DFT results

According to DFT (PBE), Ge11Si in No. 8 has a heat of formation of 0.01 eV per atom.
At the PET-OMAD-S (machine-learned potential) level, ordered Zr0.5Ti0.5Si in No. 26 shows a heat of formation of -0.91 eV per atom.
At the PET-OMAD-S (machine-learned potential) level, SnGe4SiN8 in No. 160 shows a heat of formation of -0.26 eV per atom.
At the DFT (PBE) level, ZrVSi2 in No. 47 shows a heat of formation of -0.34 eV per atom.
At the DFT (PBEsol) level, Sr2ZrPbO6 in No. 123 (remark: doubtful: it includes the strain energy of another functional's geometry) shows a heat of formation of -2.52 eV per atom.
At the DFT-LDA level, MgGe2WO5 in No. 156 (remark: doubtful: it includes the strain energy of another functional's geometry) shows a heat of formation of -1.58 eV per atom.
According to MACE-MPA-0 (machine-learned potential), Ru3PtNi8 in No. 12 has a heat of formation of 0.14 eV per atom.
According to RPBE, ordered Mg0.5Zn0.5O in No. 156 has a heat of formation of -1.98 eV per atom.
According to PET-OMat-S (machine-learned potential), Ga5AlAs5Sb in P3m1 has a heat of formation of -0.30 eV per atom.
At the PBE+D3(BJ) level, InSbPAs in No. 25 (remark: doubtful: it includes the strain energy of another functional's geometry) shows a heat of formation of 0.00 eV per atom.
At the PBE+D3(BJ) level, BiSbS2 in No. 156 shows a heat of formation of -0.35 eV per atom.
According to BLYP, MoHg6 in Fm-3m (remark: doubtful: it includes the strain energy of another functional's geometry) has a heat of formation of 0.22 eV per atom.
At the PET-MAD-S 1.6+D3(BJ) (machine-learned potential) level, MgZnSSe in No. 156 shows a heat of formation of -1.25 eV per atom.
At the DFT (r2SCAN) level, AgNbOH3 in No. 2 (remark: doubtful: it includes the strain energy of another functional's geometry) shows a heat of formation of -0.42 eV per atom.
As measured, MgSO4 (Pnma) has a formation enthalpy of -1290 kJ/mol (powder, 298.15 K, HCl solution calorimetry by Ko and Daut). According to DFT (PBEsol), beta-magnesium sulfate has a heat of formation of -2.08 eV per atom.
According to PBE+D3(BJ)-ATM, scandium phosphate in No. 82 has a heat of formation of -2.79 eV per atom.